Simulation summary

HSE06 predicts that Rh$_2$CoPtAl$_4$ in R$\bar{3}$m (under biaxial strain of -1% in the (0001) plane) has an electronic DOS in a window of about ±0.2 eV centered on the Fermi energy of 0.140 states/eV per atom, a spin polarization around the Fermi energy of 25.70 % and a highest spin magnetic moment among all atomic sites of 1.653 μB.
LDA+U gives Ag2Bi2ZrO4Se2 in I4/mmm an effective mass of electrons of 0.21 m0.
PBEsol gives FePt$_6$Au in I4/mmm an E$_f$ of -0.03 eV atom⁻¹.
r2SCAN gives bismuth tungstate (Bi$_2$WO$_6$) in C2/m (under biaxial strain of -2% in the (100) plane) an effective mass of electrons of 2.02 m0.
PBEsol predicts that In$_2$AlSe$_4$ in I$\bar{4}$2m has a volume per atom of 28.0 Å3/atom.
r2SCAN+rVV10 gives C$_6$H$_{12}$O$_6$Re$_2$S$_2$ in P$\bar{1}$ (under an applied pressure of 8 GPa) a volume per atom of 8.4 Å3/atom. Experiment gives C6H12O6Re2S2 (P-1) at ambient pressure a volume of 11.32 Å³/atom (173 K, diffraction).
PBEsol gives La2Li3AlSn4 in P-4m2 (on the lattice of La2Ag3AlSn4) an electronic DOS in a window of about ±0.2 eV centered on the Fermi energy of 0.144 states/eV per atom.
PBEsol+DMFT gives Ta$_3$Cr$_3$C$_2$N$_4$ in P3m1 a largest long-lived d-shell local moment in the paramagnetic state of 2.782 μB and a highest instantaneous on-site magnetic moment of the d electrons of 3.032 μB.
HSE06 gives Ag$_4$Sn in C2/m (remark: without LO-TO splitting) a highest-frequency Γ mode without LO–TO splitting of 134 cm⁻¹.
HSEsol predicts that BaMn$_2$In$_2$ in I4/mmm has a computed band gap of 0.00 eV.
SevenNet-0 (machine-learned potential) predicts that Hf4BO3 in Pm-3m has a lowest optical phonon frequency at Γ (imaginary shown as negative) of -160.7 cm⁻¹.
PBEsol predicts that ordered Cd$_{0.75}$Mg$_{0.25}$S$_{0.5}$Te$_{0.5}$ in R3m (remark: doubtful: the gap is so narrow that the bands may be crossed or inverted) has a computed smallest valence-to-conduction band gap at the same k-point of 0.095 eV.
r2SCAN gives Cd$_3$MnTe$_4$ in R3m (NSP calculation) a volume per atom of 32.1 Å3/atom.
RPA@r2SCAN predicts that NbMoB in Cmcm has an E$_f$ of -0.55 eV atom⁻¹.
HSE06 gives Bi$_4$SiS$_4$ in Cc a computed band gap of 0.00 eV.
PBEsol predicts that MoPd$_5$Te in P4/mmm has an electronic DOS in a window of about ±0.4 eV centered on the Fermi energy of 0.893 states/eV per atom.
PET-OMat-S+D3(BJ) (machine-learned potential) gives Mg2CdI6 in C2/m a volume per atom of 34.4 Å3/atom.
PBEsol predicts that Mg$_4$CdHgS$_6$ in P2/m has a volume per atom of 18.4 Å3/atom.
r2SCAN gives ordered Hf$_{0.25}$Ti$_{0.75}$Se$_2$ in C2/m (under biaxial strain of -0.75% in the (001) plane) a volume per atom of 22.5 Å3/atom.
HSE06 predicts that Au$_6$Sn$_5$ in C2/c (under biaxial strain of +1.5% in the (001) plane) has an electronic DOS in a window of about ±0.4 eV centered on the Fermi energy of 0.337 states/eV per atom, an E$_{strain}$ of 0.607 meV per atom and a ⟨σ$_∥$⟩ (tension positive) of 0.263 GPa.
HSE06 predicts that NiAs-type CrTe in P63/mmc has a net magnetic moment μ of 2.00 μB per atom. As measured, it has a saturation moment per atom of 1.2 μB (hexagonal pyrrhotite structure, 0 K).
HSE06+D3 gives C$_8$H$_{24}$Al$_2$N$_2$ in P2$_1$/c a D$_{calc}$ of 1.058 g/cm^3, an average nearest-neighbor distance of 1.197 Å and a cell angle beta (conventional cell) of 93.02 deg.
mBEEF predicts that MgHf3N4 in I4/mmm has a volume per atom of 11.0 Å3/atom.
HSEsol predicts that Ca2TiSnO6 in Fm-3m (on the lattice of Pb2TiSnO6) has a computed smallest valence-to-conduction band gap at the same k-point of 4.620 eV.